Calculated properties

## Li3FeAs2O8 [C2/c]
PBE+U results
average volume per atom: 11.1 Å3/atom

## orthorhombic Bi3Ag [Cmmm]
PBEsol results
average volume per atom: 27.4 Å3/atom

## InSb-I
r2SCAN results
average volume per atom: 35.2 Å3/atom
experimental value: volume = 33.85 Å³/atom (diffraction)

## monoclinic PbGeO2 [Cm], pressure: 2 GPa
LDA results
average volume per atom: 15.3 Å3/atom

## trigonal Ga3PAs2 [P3m1]
revPBE results
average volume per atom: 23.7 Å3/atom

## α-B, +1.5% uniaxial deformation along [1-100]
PET-MAD-S 1.6 (machine-learned potential) results
average volume per atom: 7.2 Å3/atom
experimental value: unstrained B (R-3m): volume = 7.32 Å³/atom (diffraction)

## rhombohedral ordered Sn0.5Ge0.2Si0.3 [R3m], +1.5% uniaxial deformation along [0001]
PET-MAD-S 1.6 (machine-learned potential) results
average volume per atom: 28.2 Å3/atom

## B31 NiSi, +2.4% isotropic strain within the (001) plane
GFN1-xTB (tight binding) results
remark: doubtful: it relaxed to a cell whose proportions differ from the given one's by over 8%
average volume per atom: 14.2 Å3/atom
experimental value: unstrained NiSi (Pnma): volume = 12.10 Å³/atom (diffraction)

## triclinic NbTaO5 [P1], P1 ordering, 67% unlike pairs
PBE results
remark: doubtful: the cells may differ in a second way, such as a distortion that only some of them made, so their differences needn't come from the stated change
average volume per atom: 14.2 Å3/atom

## tetragonal Al5CuW2 [P4/mmm], -0.8% uniaxial deformation along [100]
EAM (force field) results
average volume per atom: 16.2 Å3/atom

## orthorhombic CuPS2 [Amm2]
PET-OMAD-S (machine-learned potential) results
average volume per atom: 15.4 Å3/atom

## trigonal AlGa2As2Sb [P3m1]
PBEsol results
average volume per atom: 24.7 Å3/atom

## chalcopyrite SnCdP2 [I-42d]
PET-MAD-S 1.6 (machine-learned potential) results
average volume per atom: 25.5 Å3/atom

## tetragonal RuO2 [P4_2/mnm]
PBEsol results
average volume per atom: 10.3 Å3/atom
experimental value: volume = 10.46 Å³/atom (diffraction)

## monoclinic RuPtIr2Si4 [Pm]
MACE-MPA-0 (machine-learned potential) results
average volume per atom: 14.5 Å3/atom

## tetragonal CoF2 [P4_2/mnm]
PET-OMat-S (machine-learned potential) results
average volume per atom: 12.1 Å3/atom
experimental value: volume = 11.69 Å³/atom (diffraction)

## 19H-SiC, +2% isotropic strain within the (10-10) plane
PBE results
average volume per atom: 10.9 Å3/atom
experimental value: unstrained SiC (P3m1): volume = 10.34 Å³/atom (diffraction)

## trigonal Mo3NbS7Se [P3m1], -1% isotropic strain within the (0001) plane
GFN1-xTB (tight binding) results
remark: doubtful: it relaxed to a cell whose proportions differ from the given one's by over 8%
average volume per atom: 17.3 Å3/atom

## 2H-GaAs, -2.4% uniaxial deformation along [1-100]
SevenNet-0 (machine-learned potential) results
average volume per atom: 23.6 Å3/atom
experimental value: unstrained GaAs (F-43m): volume = 22.59 Å³/atom (diffraction)

## rhombohedral Zn7S4Se3 [R3m], R3m ordering, 29% unlike pairs
SevenNet-0+D3(BJ) (machine-learned potential) results
average volume per atom: 20.8 Å3/atom

## V2GeSn [R3m]
PBEsol results
average volume per atom: 18.6 Å3/atom

## orthorhombic Nb3Hf4 [Imm2]
LDA results
average volume per atom: 19.1 Å3/atom

## orthorhombic ordered Mo0.25W0.75S2 [Imm2], -2% isotropic strain within the (010) plane
GFN1-xTB (tight binding) results
average volume per atom: 16.6 Å3/atom

## hexagonal Co3N [P6_322]
PBE results
average volume per atom: 9.7 Å3/atom